Q: What does DFT (PBE) give for Ni2HfGa [Fm-3m]?
A: The net spin moment is 0.00 μB per atom.

Q: What does rev-vdW-DF2 give for PdH [Fm-3m]?
A: The unit-cell parameter a is 4.109 Å.
In the lab, PdH (Fm-3m) shows a = 4.11 Å (β, NaCl type, extrapolated to stoichiometric PdH).

Q: What does HSEsol give for orpiment (As$_{2}$S$_{3}$)?
A: The calculated smallest direct gap is 2.92 eV.
Experiment gives As2S3 (phase not stated) a smallest direct gap of 2.8 eV (single crystal, absorption).

Task: estimate the MS2 result for zinc-blende InAs [F-43m].
Answer: second-order elastic constant C$_{33}$ 79.4 GPa, second-order elastic constant C$_{44}$ 36.8 GPa and second-order elastic constant C$_{66}$ 36.8 GPa
In the lab, it shows a C44 of 39.6 GPa (cubic ZnS structure).

Task: estimate the HSE06+D3 result for InSb2S4Cl [C2/m].
Answer: calculated E$_{gap}$ 2.17 eV
In the lab, it shows a band gap of 1.8 eV (UV-vis diffuse reflectance).

Q: What does LAK give for defect chalcopyrite ZnGa$_{2}$Se$_{4}$?
A: The volume is 25.3 Å^3/atom.

Task: estimate the PET-OMATPES (a learned potential that was trained on r²SCAN), at its own relaxed structure and not DFT's result for B2 CoAl [Pm$\bar{3}$m].
Answer: heat of formation -0.57 eV/atom
Experimentally, CoAl (Pm-3m) has a formation enthalpy of -110 kJ/mol.

Q: What does LAK give for trigonal SrGe$_{2}$?
A: The calculated E$_{gap}$ is 0.00 eV.

Task: estimate the BEEF-vdW result for KCu$_{3}$S$_{2}$ [C2/m].
Answer: heat of formation -0.48 eV/atom

Q: What does r²SCANh give for olivine-type LiNiPO$_{4}$?
A: The spin contribution to the Ni magnetic moment is 1.72 μB.
Measurements on LiNiPO4 (Pnma) find an ordered moment of 2.2 μB (for Ni, give or take 0.2, at 5 K, by neutron diffraction, on a single crystal).

Q: What does B3LYP give for ferroelectric LiNbO$_{3}$ [R3c]?
A: The calculated smallest direct gap is 5.39 eV.
In experiments on it, the smallest direct gap is 3.9 eV (single crystal, 298 K, direct transition).

Q: What does revTPSS give for A15 Nb$_{3}$Au?
A: The net spin moment is 0.00 μB per atom.

Q: What does optB86b-vdW give for K$_{2}$Mg(CO$_{3}$)$_{2}$ [R$\bar{3}$m]?
A: The heat of formation is -2.05 eV/atom.

Q: What does vdW-DF2 give for HoPt2 [Fd-3m]?
A: The heat of formation is -1.10 eV/atom.

Q: What does HSE06 hybrid DFT give for rock-salt YbP?
A: The unit-cell parameter a is 5.628 Å.
Experiment gives YbP (Fm-3m) a = 5.554 Å (NaCl type).

Task: estimate the PBEsol-1/2 result for LiSrBO$_{3}$ [P2$_{1}$/c] (with r2SCAN cell and atomic positions).
Answer: calculated smallest direct gap 7.66 eV